Within hybrid DFT (HSE06), trigonal WTeO6 [P3] is found to have a median optical transition energy E_med of 6.653 eV.

Within DD-r²SCANH, GaAlSe2 [P-6m2] is found to have an onset energy of strong light absorption (abs. coeff. 10/μm) of 3.899 eV, a R(589 nm) of 20.09 %, a n(589 nm) of 2.625, a k at 589 nm of 0.000, a n(193 nm) of 2.723 and a k at 193 nm of 2.243.

orthorhombic SiS [Cmc21] (uniaxially strained by +1.5% along [100]) was studied in TM (remark: doubtful: the gap is so narrow that the bands may be crossed or inverted), where its calculated energy band gap equals 0.08 eV.

orthorhombic V2Ni5Pd5 [Pmmm] (with the lattice vectors of Nb2Ni5Pd5) was studied in DFT (LDA), where its net magnetic moment μ equals 0.02 μB per atom.

Within MS0, orthorhombic SrAg2SnS4 [I222] (uniaxially strained by -2.4% along [010]) is found to have a calculated energy band gap of 0.55 eV.

Within vdW-DF, YAl3N4 [R3m] is found to have a volume of 12.7 Å³/atom.

Within SCAN0, Rb2CaMgSb2 [P-4m2] is found to have a calculated energy band gap of 2.65 eV.

Sn2SeO5 [P-421c] was studied in SevenNet-0 (machine-learned potential), where its bulk modulus equals 15 GPa.

Pd8Zn2Pb [C2/m] was studied in DFT (PBEsol), where its formation energy per atom equals -0.32 eV per atom.

Within DFT (PBEsol), In8Bi2AsP3 [Pm] is found to have a volume of 24.5 Å³/atom.

monoclinic C7H6N2 [P21] (at p = 1.5 GPa) was studied in PET-OMAD-S+D3(BJ) (machine-learned potential), where its volume equals 8.2 Å³/atom. In the lab, C7H6N2 (P21) at ambient pressure shows a volume of 9.55 Å³/atom (110 K, diffraction).

Ni5CuSb2 [R3m] (R3m order with 25% unlike pairs) was studied in optPBE-vdW, where its near-Fermi-level density of states (DOS, window half-width ≈ 0.4 eV) equals 0.769 states/eV per atom.

gamma-Li3PO4 ((010) in-plane biaxial strain of +3%) was studied in DFT (PBEsol) (remark: without LO-TO splitting), where its highest optical phonon frequency at Γ equals 1109 cm^-1. Measurements on unstrained Li3PO4 (Pnma) find a highest zone-centre phonon of 1153 cm⁻¹ (powder, infrared absorption).

Within PET-MAD-S 1.6 (machine-learned potential), rhombohedral ordered Ga0.5In0.5S [R-3m] is found to have a volume of 20.7 Å³/atom.

Within DFT (PBEsol), rhombohedral NaCl3 [R-3m] ([1-100] axis strained by +1%, remaining dimensions unchanged) is found to have an E_strained − E_unstrained of -0.019 meV/atom and a σ_uniaxial (tensile > 0) of 0.133 GPa.

Within DFT (PBEsol), hexagonal Y3AuIn5 [P-62m] is found to have an elastic tensor component C33 of 117.0 GPa, an elastic tensor component C44 of 55.65 GPa, a Voigt-Reuss-Hill Poisson ratio ν_VRH of 0.281, a longitudinal sound speed in the polycrystalline material of 3.898 km/s, a polycrystalline shear wave velocity of 2.153 km/s and a Debye characteristic temperature from elastic data of 248.3 K.